Compound, Space group, System, Method, Remark, Atomic volume [Å3/atom], lab value
TaNbC2, P4/mmm, -, PBE, -, 11, -
SnSi4C, P3m1, -0.8% biaxial strain in the (0001) plane, PBEsol, -, 18, -
NiCoGe4, R-3m, -, r2SCAN, -, 15, -
Ca3MnO4, C2/m, +1% biaxial strain in the (010) plane, PBEsol, -, 13, -
B2 AgMg, Pm-3m, at 16 GPa, EAM (force field), -, 17, AgMg (Pm-3m) at ambient pressure: volume 16.85 Å³/atom (diffraction)
GeSi3O8, Cmmm, -1.5% biaxial strain parallel to (010), PBE, -, 8, -
TaVS5, Pm, -, PET-OMat-S (machine-learned potential), -, 22, -
cubic double perovskite MoZnSr2O6, -, -1% biaxial strain parallel to (110), PBE, -, 13, unstrained MoZnSr2O6 (I4/m): volume 12.46 Å³/atom (diffraction)
Co3RuSi8, R-3m, +1.2% biaxial strain parallel to (0001), PBEsol, -, 13, -
AlP, P-6m2, -, r2SCAN, -, 17, -
MnV4GeSi2, I4/mcm, -, PBE, -, 13, -
spinel CdY2S4, Fd-3m, at 1.5 GPa, MACE-MPA-0+D3(BJ) (machine-learned potential), -, 25, -
AgLi5Cl6, P-3m1, -, PET-MAD-S 1.6 (machine-learned potential), -, 18, -
FeTa2Mn, P4/mmm, -, LDA, -, 14, -
Ni3CoSi8, Cmmm, +0.5% biaxial strain parallel to (001), WC, -, 13, -
AlIn3As4, P-43m, -, PBEsol, -, 27, -
NbHfO4, P-4m2, [100] axis strained uniaxially by +0.75%, PET-OMat-S (machine-learned potential), -, 11, -
β-Si3N4, -, +0.5% biaxial strain parallel to (10-10), PBEsol, -, 11, "unstrained Si3N4 (P63/m): volume 10.39 Å³/atom (200 K, diffraction)"
ZrHf3N4, Pm-3m, -, PBE, -, 12, -
NaCl-type InSb, -, -, PBEsol, -, 27, InSb (F-43m): volume 33.85 Å³/atom (diffraction)
HfSi2N3, I4/mmm, -, MACE-MPA-0 (machine-learned potential), -, 11, -
W3TaS6Te2, P-6m2, -, PBE+D3(BJ), -, 19, -
HgF2, P42/mnm, -, LDA, doubtful: it relaxed to a cell whose proportions differ from the given one's by over 8%, 15, HgF2 (Fm-3m): volume 14.17 Å³/atom (diffraction)
Ti2SrPbO6, P4/mmm, at 20 GPa, PBE, -, 11, -
Zn2SiO4, I-42d, -, rigid-ion Morse (force field), -, 11, Zn2SiO4 (R-3): volume 12.46 Å³/atom (diffraction)
CaLi2I4, P-42m, -, PBE, -, 42, -
NiPt3Si4, Pm, +2% biaxial strain parallel to (010), PBE, -, 15, -
Na2Se, P63/mmc, at 0.5 GPa, r²SCAN+SOC, -, 22, Na2Se (Fm-3m) at ambient pressure: volume 26.31 Å³/atom (diffraction)
Ti2ZrPb3O9, Pmm2, -, r2SCAN, -, 14, -
anatase TiO2, -, -, GFN1-xTB (tight binding), -, 10, volume 11.17 Å³/atom (diffraction)
Sn3Si5Ge8, Cm, "Cm-type order, 46% pairs of dissimilar atoms", GFN1-xTB (tight binding), -, 25, -
Cu2S, I41/amd, +2.25% biaxial strain parallel to (001), PET-MAD-S 1.6 (machine-learned potential), -, 15, unstrained Cu2S (P43212): volume 15.02 Å³/atom (diffraction)